First-principles data

With DFT (r2SCAN), we obtain for the vanadium iridium carbide V2IrC (space group R-3m) a worst-axis resistivity scaling figure of merit ρ0 × λ of 18.6 ×10⁻¹⁶ Ω m².
Calculations on RhSeBr (space group P21/m) with hybrid DFT (HSE06) yield a calculated band gap Eg of 1.73 eV.
With DFT (r2SCAN), we obtain for ScTiCu4GaAl (space group P4/mmm) a number of electrons in occupied 3d states per Sc atom of 2.1, a centre of gravity of the occupied Sc 3d states with respect to the Fermi energy of -2.43 eV, a number of electrons in occupied 3d states per Ti atom of 3.1, a centre of gravity of the occupied Ti 3d states with respect to the Fermi energy of -2.29 eV, a number of electrons in occupied 3d states per Cu atom of 9.7 and a centre of gravity of the occupied Cu 3d states with respect to the Fermi energy of -3.77 eV.
With r²SCAN+U+rVV10, we obtain for the mercury cobalt bromide HgCoBr4 (space group P-42c) a net spin moment of 0.50 μB/atom.
Calculations on Y4MgRu2Ag intermetallic (space group R-3m) with DFT (r2SCAN) yield an absorption cross section per unit volume of a small sphere in water from 400 to 700 nm of 18 μm²/μm³ and an absorption cross section per unit volume of a small sphere in water from 700 to 1350 nm of 6.8 μm²/μm³.
Calculations on MgZr4Rh5 intermetallic (space group P4/mmm) with DFT (r2SCAN) yield an elastic constant C11 of 176 GPa, an elastic constant C12 of 156 GPa, an elastic constant C13 of 138 GPa, an elastic constant C33 of 193 GPa, an elastic constant C44 of 45.5 GPa and an elastic constant C66 of 58.7 GPa.
With DFT (r2SCAN), we obtain for zirconium diantimonide (space group I4/mcm) a free-carrier plasma frequency of 1.56 eV, a Fermi-surface rms average of vF of 4.36 ×10⁵ m/s, a resistivity–mean free path product (ρλ) of 91.5 ×10⁻¹⁶ Ω m², a lowest Drude plasma frequency of 1.51 eV, a largest principal value of ωp of 1.64 eV and a ρλ product along the best axis of 80.1 ×10⁻¹⁶ Ω m².
With r²SCAN+rVV10, we obtain for the potassium thallium silver bromide K2TlAgBr4 (space group Cmcm) a ⟨q_Bader⟩(K) of 0.83 e, a ⟨q_Bader⟩(Tl) of 0.72 e, a ⟨q_Bader⟩(Ag) of 0.43 e and a ⟨q_Bader⟩(Br) of -0.70 e.
With r²SCAN+U, we obtain for the rubidium plutonium fluoride RbPuF4 (space group Pnma) a mean Rb Bader volume of 23.9 Å³, a mean Pu Bader volume of 17.4 Å³ and a mean F Bader volume of 14.1 Å³.
Calculations on the cobalt gold selenide CoAuSe2 (space group R-3m) with DFT (r2SCAN) yield a shear modulus of 35.5 GPa, a tensile modulus of 94.6 GPa, a Poisson ratio of 0.33, a crystallographic density Dx of 8.71 g/cm^3, an incompressibility K of 86.9 GPa and a universal anisotropy factor AU of 3.0.
With DFT (r2SCAN), we obtain for WRh5Ir4 intermetallic (space group P1) an imaginary part of the interband dielectric function at 3 eV of 21 and an imaginary part of the interband dielectric function at 5 eV of 6.7.
With r²SCAN+rVV10, we obtain for indium oxyfluoride (space group Pmmn) a cell volume per atom of 12.7 Å³/atom. When InOF (Fddd) is measured, the volume is 12.48 Å³/atom (diffraction).
With r²SCAN+rVV10, we obtain for SrZn2Bi2 (space group I4/mmm) an E_form of -0.34 eV atom⁻¹.
With DFT (r2SCAN), we obtain for the 193Ir Mössbauer spectrum of magnesium iridium palladium silicide Mg2Ir3PdSi4 (space group P-4m2) a site-averaged isomer shift δIS (rel. to Ir metal) of 1.02 mm/s.
With r²SCAN+rVV10, we obtain for calcium antimonide (space group Pnma) a me* (DOS) of 2.4 mₑ, an effective density of states in the conduction band at 300 K of 9.6e+19 cm⁻³, a CB1–CB2 separation of 0.00 eV, a mh of 1.7 mₑ, a m*_DOS,h of 3.6 mₑ and a hole effective density of states (Nv) at 300 K of 1.7e+20 cm⁻³.
With DFT (r2SCAN), we obtain for Ti3Mn2Co intermetallic (space group P4/mmm) a worst-axis resistivity scaling figure of merit ρ0 × λ of 20.4 ×10⁻¹⁶ Ω m² and a charge-current spin polarization Pj of -25 %.